Calculated properties

1. WZ GaAs, under an applied pressure of 1 GPa: DFT (PBE) relative volume change -1.532 %
2. InAl$_{2}$ (space group I4/mmm), under an applied pressure of 4 GPa: r2SCAN meta-GGA atomic volume 18.2 A^3/atom
3. ZrGeN$_{2}$ (space group P4/mmm): r2SCAN meta-GGA DOS near E$_{F}$ (about ±0.2 eV) 0.359 states/eV per atom, Fermi-surface average of v$_{F}$ 7.150 10⁵ m/s
4. In2AlP2Sb (space group I-4m2), +0.75% biaxial strain in the (001) plane: PET-MAD-S 1.6 (machine-learned potential) atomic volume 26.7 A^3/atom
5. Sr$_{2}$PbSnO$_{6}$ (space group P4/mmm), under an applied pressure of 5 GPa: PET-OMat-S (machine-learned potential) atomic volume 14.3 A^3/atom
6. WSi$_{2}$ (space group Fm$\bar{3}$m): DFT (PBE) DOS near E$_{F}$ (about ±0.2 eV) 0.798 states/eV per atom
7. Ag$_{3}$Cu$_{3}$Sn$_{2}$ (space group Pmm2): DFT (PBEsol) DOS near E$_{F}$ (about ±0.2 eV) 0.264 states/eV per atom
8. PbFeO$_{2}$ (space group P4/mmm): SevenNet-l3i5 (machine-learned potential) (remark: doubtful: it relaxed to a cell whose proportions differ from the given one's by over 8%) G$_{VRH}$ 32.23 GPa, Young's modulus (Voigt–Reuss–Hill average) 88.74 GPa, elastic stiffness c11 196.8 GPa, elastic stiffness c12 154.8 GPa, elastic stiffness c13 79.65 GPa, elastic stiffness c33 129.1 GPa
9. PdNiGeSi (space group Pm): MACE-MPA-0 (machine-learned potential) bulk modulus B$_{0}$ 132 GPa
10. Nb3Mo3RhAl (space group Pmm2): DFT-LDA atomic volume 15.6 A^3/atom
11. TiZr$_{2}$O$_{6}$ (space group Immm), under an applied pressure of 6 GPa: r²SCANh calculated bandgap 3.03 eV
12. AlGa$_{3}$P$_{4}$ (space group P$\bar{4}$3m), (001)-plane biaxial strain: +1.2%: DFT (PBEsol) (remark: without LO-TO splitting) top zone-centre optical mode 424 cm^-1
13. RbNaH$_{2}$O$_{2}$ (space group Pm), -3% uniaxial deformation along [001]: DFT (PBEsol) a 4.226 Å, unit cell dimension b 4.014 Å, lattice parameter c 5.736 Å, ρ 2.575 g/cm^3, average nearest-neighbor distance ⟨d$_{NN}$⟩ 1.471 Å, shortest Rb–X distance (X in the first shell) 2.733 Å
14. CrB (space group Cmcm), +1.6% biaxial strain in the (001) plane: DFT (PBEsol) DOS near E$_{F}$ (about ±0.2 eV) 0.705 states/eV per atom, Fermi-surface average of v$_{F}$ 3.281 10⁵ m/s, E$_{strained}$ − E$_{unstrained}$ 8.420 meV/atom, average in-plane stress (tensile positive) 10.10 GPa
15. CuAu-ordered Ga$_{2}$PAs: DFT-LDA atomic volume 21.1 A^3/atom
16. RbLaS2 (space group R-3m), [0001] axis strained uniaxially by +0.8%: DFT (PBEsol) ⟨ε$_{⊥}$⟩ -0.180 %
17. Zr$_{2}$Se$_{3}$Te, isolated sheet: DFT (PBE) hole effective mass (harmonic mean over directions) 0.263 m₀
18. In$_{3}$GaPAs$_{3}$ (space group Pm): PET-OMAD-S (machine-learned potential) E$_{f}$ -0.22 eV/atom
19. ScInSi2O7 (space group C2), +1% biaxial strain in the (010) plane: DFT (PBE) calculated smallest direct gap 3.612 eV
20. SrMn$_{2}$BiO$_{6}$ (space group I4mm), ferromagnetically ordered: DFT (PBEsol) DOS near E$_{F}$ (about ±0.2 eV) 0.121 states/eV per atom, spin polarization P close to the Fermi level 93.32 %, highest spin moment of any atom 3.146 Bohr magnetons
21. PtNi$_{3}$SiGe$_{3}$ (space group Pm), shear strain of +3% between the [100] and [010] directions: PW91 DOS near E$_{F}$ (about ±0.2 eV) 0.352 states/eV per atom
22. GaAl$_{2}$SbAs$_{2}$ (space group P3m1): HSE06 hybrid DFT calculated bandgap 0.69 eV
23. Si$_{3}$P$_{4}$ (space group P6$_{3}$/m): PET-OMAD-S (machine-learned potential) E$_{f}$ 0.06 eV/atom
24. rock-salt NiO: PET-OMat-S (machine-learned potential) (remark: not the ground state; without LO-TO splitting) top zone-centre optical mode 328 cm^-1; vs experiment: highest zone-centre phonon 399 cm⁻¹ (at room temperature, by infrared reflectivity, on a single crystal)
25. SmSbTe (space group P4/nmm), +2.25% shear strain between [110] and [001]: r2SCAN meta-GGA calculated bandgap 0.00 eV
26. In$_{3}$YAl$_{2}$N$_{6}$ (space group Cm): DFT (PBE) ρ 5.464 g/cm^3, average nearest-neighbor distance ⟨d$_{NN}$⟩ 2.015 Å, a 12.76 Å, unit cell dimension b 3.459 Å, lattice parameter c 8.159 Å, ∠(a, c) of the conventional cell 105.3 °
27. InGaTe$_{3}$ (space group P6$_{3}$/mmc): PET-MAD-S 1.6+D3(BJ) (machine-learned potential) atomic volume 31.8 A^3/atom
28. MgZnO$_{2}$ (space group P3m1), under an applied pressure of 16 GPa: r2SCAN meta-GGA calculated smallest direct gap 2.820 eV; vs experiment: MgZnO2 (alloy, P63mc): band gap 4.5 eV (film)
29. In$_{3}$Ga$_{3}$P$_{4}$As$_{2}$ (space group Cm): PBE+D3(BJ) (remark: doubtful: it includes the strain energy of another functional's geometry) E$_{f}$ -0.26 eV/atom
30. RuCoNiSi$_{6}$ (space group P3m1): DFT (PBE) DOS near E$_{F}$ (about ±0.2 eV) 0.346 states/eV per atom
31. LaAlTa$_{2}$S$_{8}$ (space group C2): r2SCAN meta-GGA ρ 4.716 g/cm^3, average nearest-neighbor distance ⟨d$_{NN}$⟩ 2.383 Å, a 7.804 Å, unit cell dimension b 14.03 Å, lattice parameter c 6.005 Å, ∠(a, c) of the conventional cell 122.9 °
32. TaRuIrCo (space group Pmmm), -1.6% uniaxial deformation along [100]: r2SCAN meta-GGA longest center-to-vertex distance in the Ru coordination polyhedron 2.724 Å, ⟨ε$_{⊥}$⟩ 0.627 %